At the HSE06 level, Ge2SSe3Sn2 (I4/mmm) (P = 1 GPa) shows a calculated band gap of 0.0 eV.

At the r²SCAN level, AgHg3 (Pmm2) (constrained to the Au3Ag lattice) shows a mean nearest-neighbour (NN) spacing of 2.866 Å and a ⟨dNN⟩ (Hg site, 12-fold coordination) of 2.916 Å.

According to HSE06, Ca2Co2Cu (Immm) (remark: doubtful) has a ΔHf of 0.1 eV atom⁻¹.

At the rev-vdW-DF2 level, Pt3S8Sn (C2/m) (-2.4% isotropic strain within the (100) plane) shows a strain energy per atom of 13.14 meV per atom and an average of the two in-plane principal stresses (tension taken as positive) of -4.473 GPa.

At the SCAN+rVV10 level, AsCu5Mn (P4/mmm) (P = 10 GPa) shows a calculated band gap of 0.0 eV.

At the PBEsol level, Ag3BrI2 (Imm2) shows a ΔHf of -0.4 eV atom⁻¹.

At the MACE-MPA-0 (machine-learned potential) level, Mg4S7SeZn4 (P3m1) shows a C44 of 17.26 GPa, a νH of 0.334, a polycrystalline longitudinal sound velocity of 5.384 km/s, a transverse sound velocity vt of the polycrystalline aggregate of 2.691 km/s and a Debye temperature from elastic constants of 319.8 K.

At the PBEsol+D3(BJ) level, cubic AlLaO3 (Pm-3m) shows a calculated band gap of 3.4 eV. In experiments on AlLaO3 (perovskite, R-3c), the band gap is 5.6 eV.

According to rVV10, BrErS (Pmmn) has a largest atomic spin magnetic moment of 2.825 μB.

At the PBEsol level, Fe2Te3 (R-3) shows a cell volume per atom of 20 A^3/atom.

At the HSE06 level, InGa2 (I4/mmm) (+1% uniaxial strain along [100]) (remark: doubtful: differences from other cells or methods may come from unequal k-meshes, smearings or other settings) shows a strain energy per atom of 0.489 meV per atom and a uniaxial normal stress (compression negative) of -0.071 GPa.

According to PET-MAD-S 1.6 (machine-learned potential), GeHfSe (P4/nmm) has a cell volume per atom of 19 A^3/atom. As measured, it has a volume of 18.61 Å³/atom (diffraction).